First-principles data

Formula; Symmetry; System; Functional; Remark; Result; experiment
CaGa2Se2Te2; #5; -; PBEsol+D3(BJ); -; calculated band gap 1.89 eV; -
CdAlAsSe; #160; -1% equibiaxial strain in (0001); LDA; -; calculated band gap 0.84 eV; -
SrFe2C2; #139; -; HISS; without LO-TO splitting; top zone-centre optical mode 622 cm-1; -
LaScPt2Zn; #119; -3% equibiaxial strain in (001); r2SCAN; -; min. optical phonon freq. at Γ (imag. as negative) 73.23 cm-1; -
MoIr2Al; P4/mmm; on the lattice of MoNi2Al; HSE06; -; calculated band gap 0.00 eV; -
L12 Fe3Ga; -; -1% equibiaxial strain in (001); PBEsol; -; "DOS within ~0.2 eV of E_F 0.564 states/eV per atom; mean Fermi speed 2.630 10⁵ m/s; spin polarisation of the electronic states near the Fermi level -1.02 %; largest local magnetic moment (spin contribution) 2.342 μB; elastic strain energy 1.032 meV per atom; half-trace of the in-plane stress tensor (compression negative) -1.417 GPa"; unstrained Fe3Ga (Fm-3m): ordered moment = 1.7 μB (for Fe)
fluorite-type strontium chloride; #225; -4.5% equibiaxial strain in (001); PBEsol; -; "elastic strain energy 31.92 meV per atom; half-trace of the in-plane stress tensor (compression negative) -4.240 GPa"; -
PdWP2; #194; -; PBEsol; -; "min. optical phonon freq. at Γ (imag. as negative) 73.27 cm-1; phonon resistivity ρ_ph perpendicular to c at T = 300 K 56.38 μΩ cm; ρ_c (phonon-limited, 300 K) 41.89 μΩ cm; electron-phonon coupling strength λ 0.487; conduction-electron mean free path at 300 K 5.812 nm"; -
rutile tin dioxide; -; +3% equibiaxial strain in (100); LDA; -; min. optical phonon freq. at Γ (imag. as negative) 126.4 cm-1; -
ZnMoO4 (zinc molybdate); #88; at p = 4 GPa; r2SCAN; without LO-TO splitting; top zone-centre optical mode 872 cm-1; ZnMoO4 (P2/c) at ambient pressure: highest zone-centre phonon = 878 cm⁻¹ (powder, FT-Raman)
Ba2GeI6; #166; -; r²SCAN+D3(BJ); -; calculated E_g^dir 1.972 eV; -
COS; R3m; -; r²SCAN+rVV10; -; cell volume per atom 19.7 Å³/atom; -
MgAl2Se2S2; P2; -; r2SCAN; -; cell volume per atom 23.5 Å³/atom; -
LaAgOSe; #129; +2% uniaxial deformation along [001], cell otherwise fixed; r²SCAN+D3(BJ)-ATM; -; calculated band gap 1.67 eV; -
Pb3Cd2S3Te2; R3m; -; MACE-MPA-0 (machine-learned potential); without LO-TO splitting; top zone-centre optical mode 229 cm-1; -
Sr2Mg2PdPtSi4; C222; +2.25% biaxial strain in the (100) plane; OFR2; -; "DOS within ~0.2 eV of E_F 0.324 states/eV per atom; elastic strain energy 9.815 meV per atom; half-trace of the in-plane stress tensor (compression negative) 3.695 GPa"; -
WMoIrRh; #47; -; r²SCAN+SOC; -; cell volume per atom 14.7 Å³/atom; -
NaLi2AgSr2S4; Cm; -; PBEsol; -; "average electronic part of the relative permittivity 4.984; long-wavelength refractive index n_∞ averaged over polarisation directions 2.232"; -
Pb4SSe2Te; #25; -; rev-vdW-DF2; -; enthalpy of formation -0.58 eV/atom; -
NiAu2Zn; #123; -; HSE06; -; cell volume per atom 14.8 Å³/atom; -
AlB4N5; #44; -; r2SCAN; doubtful; conduction-band effective mass 0.40 m_0; -
B2NP; #115; +2.4% (001) biaxial strain, out-of-plane dimension fixed; PBEsol; -; conduction-band effective mass 0.28 m_0; -
La2InTe; #123; -; PBEsol; without LO-TO splitting; top zone-centre optical mode 144 cm-1; -
Pb4S3O5; P1; -; PBEsol; doubtful: the cell and its end members may not have kept one structure; excess enthalpy over a mechanical mixture of Pbcn PbO2 and Pbcn PbS2 221.5 meV per atom; -
B5PAs3Sb; #160; -; r²SCAN+D3(BJ)-ATM; -; cell volume per atom 14.0 Å³/atom; -
B11 TiAg; -; ε_[110] = +1.6%, uniaxial; PBEsol; -; "DOS within ~0.2 eV of E_F 0.438 states/eV per atom; mean Fermi speed 3.954 10⁵ m/s; elastic strain energy 1.049 meV per atom; uniaxial stress σ (positive in tension) 1.216 GPa"; -
In5NSb4; #82; -; PBEsol; -; "second-order elastic constant C44 29.79 GPa; Poisson's ratio (Hill) 0.313; polycrystalline longitudinal sound velocity 3.688 km/s; v_t (polycrystal) 1.923 km/s; Θ_D (elastic) 207.4 K"; -
LuInC3N6; #161; -; r²SCAN+SOC; -; cell volume per atom 14.7 Å³/atom; -
Bi2Se3 (bismuth selenide); #11; -4.5% equibiaxial strain in (100); r²SCANh+SOC; -; "calculated E_g^dir 1.198 eV; elastic strain energy 22.92 meV per atom; half-trace of the in-plane stress tensor (compression negative) -2.022 GPa"; unstrained Bi2Se3 (tetradymite, R-3m): band gap = 0.27 eV (298 K)
CsLi2Bi; Pmmn; -; rMS-RPBEl; -; conduction-band effective mass 0.15 m_0; -
BaPbWO6; P312; -; r²SCAN+rVV10; -; cell volume per atom 16.2 Å³/atom; -
NiPtPb2; #164; -; HSEsol; -; "DOS within ~0.2 eV of E_F 0.344 states/eV per atom; mean Fermi speed 11.10 10⁵ m/s"; -